First-principles data

boron carbide (Cm, no. 8) by r2SCAN0 → calculated band gap 4.70 eV [observed: B4C (icosahedral, R-3m): band gap 2.0 eV]
Ba<sub>2</sub>V<sub>2</sub>Te<sub>2</sub>O<sub>11</sub> (P2<sub>1</sub>/m, no. 11) by r2SCAN0 → calculated band gap 5.67 eV
DyNiSb (F-43m) by HSE06, corrected for spin-orbit coupling (remark: 4f levels left out) → calculated band gap 0.44 eV [observed: band gap 0.13 eV (quoted experiment)]
tetragonal bismuth oxide iodide, cell and ions relaxed in r2SCAN+rVV10 by G0W0 from HSE06 → calculated band gap 2.93 eV [observed: band gap 1.79 eV (matlockite (PbFCl) type)]
ytterbium hexaboride (Pm-3m, no. 221) by r2SCAN, corrected for spin-orbit coupling → calculated band gap 0.00 eV [observed: band gap 0.32 eV (cubic hexaboride (CsCl-type arrangement), single crystal, 30 K, ARPES with K-dosing and non-parabolic dispersion fits)]
half-Heusler TiNiSb by r²SCAN → calculated band gap 0.00 eV
dolomite calcium magnesium carbonate by GGA-PBEsol → calculated band gap 5.08 eV
BaSnS<sub>2</sub> (P2<sub>1</sub>/c, no. 14), cell and ions relaxed in r2SCAN+rVV10 by PBE0 → calculated band gap 3.02 eV [observed: band gap 2.4 eV (monoclinic)]
Ba2YbTaO6 (Fm-3m) by B3LYP → calculated band gap 4.35 eV
manganese phosphorus trisulfide (C2/m, no. 12) by HSE → calculated band gap 3.19 eV [observed: optical gap 2.94 eV (with localised transitions between d levels at lower energies, at 5 K)]
iridium(III) sulfide (Pbcn, no. 60) by r2SCANh → calculated band gap 1.72 eV
silver antimonate (Fd-3m, no. 227) by HSE → calculated band gap 2.14 eV [observed: optical gap 2.3 eV (at room temperature, by spectroscopic ellipsometry, on a polished pressed pellet)]
orthorhombic BaZn<sub>2</sub>As<sub>2</sub>, single point on the r2SCAN geometry by G0W0 from r2SCAN → calculated band gap 0.95 eV [observed: BaZn2As2 (tetragonal ThCr2Si2-type (beta), I4/mmm): band gap 0.23 eV (ceramic, four-probe dc conductivity)]
α-magnesium antimonide, cell and ions relaxed in r2SCAN+rVV10 by HISS → calculated band gap 0.84 eV [observed: band gap 0.82 eV (0 K)]
cubic rubidium borohydride (F-43m, no. 216) by GGA-PBEsol → calculated band gap 5.84 eV
CaAlSiN3 (Cc) by r2SCANh → calculated band gap 4.59 eV [observed: CaAlSiN3 (orthorhombic, Cmc21): band gap 4.91 eV]
Ag3CuS2 (I41/amd) by OFR2 → calculated band gap 0.20 eV [observed: band gap 1.05 eV (jalpaite, 298 K, direct)]
Li<sub>2</sub>EuGeS<sub>4</sub> (I-42m, no. 121) by r2SCANh → calculated band gap 1.42 eV [observed: band gap 2.54 eV]
sulvanite copper niobium selenide, single point on the r2SCAN geometry by LC-ωPBE → calculated band gap 6.69 eV [observed: band gap 2.14 eV (powder, optical absorption)]
calcite-type vanadium borate (R-3c, no. 167) by rVV10 → calculated band gap 0.00 eV
potassium trihydrogen selenite (Pbcn, no. 60) by HSE → calculated band gap 6.47 eV [observed: optical gap 4.9 eV (single crystal, 298 K, approximate value, optical absorption edge)]
Ba<sub>3</sub>MgSb<sub>2</sub>O<sub>9</sub> (P6<sub>3</sub>/mmc, no. 194) by r2SCANh → calculated band gap 4.82 eV
KV<sub>2</sub>O<sub>4</sub>(IO<sub>3</sub>)<sub>3</sub> (Ima2, no. 46), single point on the r2SCAN geometry by an optimally tuned hybrid with spin-orbit coupling → calculated band gap 3.42 eV
Ba<sub>3</sub>ThSe<sub>7</sub> (Imm2, no. 44), cell and ions relaxed in r2SCAN+rVV10 by PBE0 → calculated band gap 2.45 eV
cubanite (CuFe<sub>2</sub>S<sub>3</sub>) by BEEF-vdW → calculated band gap 0.40 eV
CsYZnSe<sub>3</sub> (Cmcm, no. 63) by r2SCAN0 → calculated band gap 4.08 eV [observed: optical gap 2.29 eV (orthorhombic, (001) face)]
CsBiGeS<sub>4</sub> (P2<sub>1</sub>/c, no. 14) by HSE06, corrected for spin-orbit coupling → calculated band gap 2.51 eV [observed: CsBiGeS4 (monoclinic): band gap 2.28 eV]
bixbyite-type thulium(III) sulfide by vdW-DF2 (remark: 4f levels left out) → calculated band gap 2.43 eV [observed: Tm2S3 (cubic): band gap 2.43 eV]
mercury chromium selenide (Fd-3m, no. 227) by r2SCAN+rVV10 → calculated band gap 0.00 eV [observed: band gap 0.3 eV (20 K, ARPES)]
chalcopyrite AgFeSe<sub>2</sub>, single point on the r2SCAN geometry by PBEsol with ACBN0's U's → calculated band gap 0.57 eV [observed: band gap 0.23 eV (chalcopyrite)]
tetragonal BTO by vdW-DF2 → calculated band gap 1.76 eV [observed: band gap 3.2 eV (tetragonal)]
marshite (copper iodide) by r2SCAN0 → calculated band gap 3.63 eV [observed: band gap 2.95 eV (298 K)]